Simulation summary

* cesium calcium bromide (CsCaBr3) in P6_3/mmc: GGA-PBEsol density ρ 3.774 g/cm^3, average nearest-neighbor distance 3.053 Å, lattice parameter along the a axis 7.709 Å, unit cell dimension c 7.056 Å, Ca-site bond length averaged over the 6 nearest neighbours 2.853 Å; vs measured: CsCaBr3 (Pm-3m): density = 3.72 g/cm³ (Eu2+-doped)
* B2 RuZr in Pm-3m: GGA-PBEsol density ρ 9.470 g/cm^3, average nearest-neighbor distance 2.798 Å, lattice parameter along the a axis 3.231 Å, Ru-site bond length averaged over the 8 nearest neighbours 2.798 Å; vs measured: a = 3.253 Å (diffraction)
* Ga2B4N5As in P3m1: PBE+D3(BJ) density ρ 4.214 g/cm^3, average nearest-neighbor distance 1.720 Å, lattice parameter along the a axis 2.583 Å, unit cell dimension c 22.35 Å, Ga-site bond length averaged over the 3 nearest neighbours 2.260 Å
* tin monoxide (SnO) in Pnma: rVV10 density ρ 5.648 g/cm^3, average nearest-neighbor distance 2.163 Å, lattice parameter along the a axis 11.82 Å, lattice parameter b 3.427 Å, unit cell dimension c 3.909 Å, O-site bond length averaged over the 3 nearest neighbours 2.184 Å; vs measured: SnO (P4/nmm): density = 6.5 g/cm³
* gold (Au), +1.5% biaxial strain in the (001) plane: GGA-PBE density ρ 18.19 g/cm^3, average nearest-neighbor distance 2.921 Å, minimum distance from Au to its nearest neighbors 2.921 Å, largest Au–ligand distance in the first coordination shell 2.983 Å, strain perpendicular to the (001) plane -2.731 %; vs measured: unstrained Au (ccp, Fm-3m): density = 19.32 g/cm³ (293 K)
* Sc-Sn compound ScSn2 in I4_1/amd: GGA-PBE density ρ 6.544 g/cm^3, average nearest-neighbor distance 3.028 Å, lattice parameter along the a axis 4.283 Å, unit cell dimension c 31.25 Å, Sn-site bond length averaged over the 12 nearest neighbours 3.270 Å; vs measured: a = 4.233, c = 31.039 Å (293 K)
* AlIn in Fd-3m: GGA-PBE density ρ 5.271 g/cm^3, average nearest-neighbor distance 3.161 Å, lattice parameter along the a axis 8.941 Å
* As1 Ga2 N1 in R3m: GGA-PBEsol density ρ 5.687 g/cm^3, average nearest-neighbor distance 2.090 Å, lattice parameter along the a axis 3.578 Å, unit cell dimension c 18.05 Å, As-site bond length averaged over the 4 nearest neighbours 2.369 Å
* Mg-Y-Sc-Fe compound MgY4ScFe2 in R-3m: GGA-PBE density ρ 4.694 g/cm^3, average nearest-neighbor distance 3.068 Å, lattice parameter along the a axis 5.064 Å, unit cell dimension c 25.64 Å, Fe-site bond length averaged over the 14 nearest neighbours 3.351 Å
* Cs1 F6 K1 Si1 in F-43m, +0.75% uniaxial strain along [110]: GGA-PBEsol density ρ 3.333 g/cm^3, average nearest-neighbor distance 2.007 Å, minimum distance from F to its nearest neighbors 1.711 Å, largest F–ligand distance in the first coordination shell 1.712 Å, average transverse strain -0.259 %
* strontium aluminum niobium oxide (Sr4AlNbO8) in C2/m: GGA-PBE density ρ 5.080 g/cm^3, average nearest-neighbor distance 2.121 Å, lattice parameter along the a axis 13.25 Å, lattice parameter b 3.950 Å, unit cell dimension c 7.822 Å, interaxial angle β in the conventional cell 107.1 degrees
* ordered Ta0.5Nb0.5N in Imm2: LDA density ρ 11.93 g/cm^3, average nearest-neighbor distance 2.196 Å, lattice parameter along the a axis 2.874 Å, lattice parameter b 2.874 Å, unit cell dimension c 10.18 Å, N-site bond length averaged over the 6 nearest neighbours 2.209 Å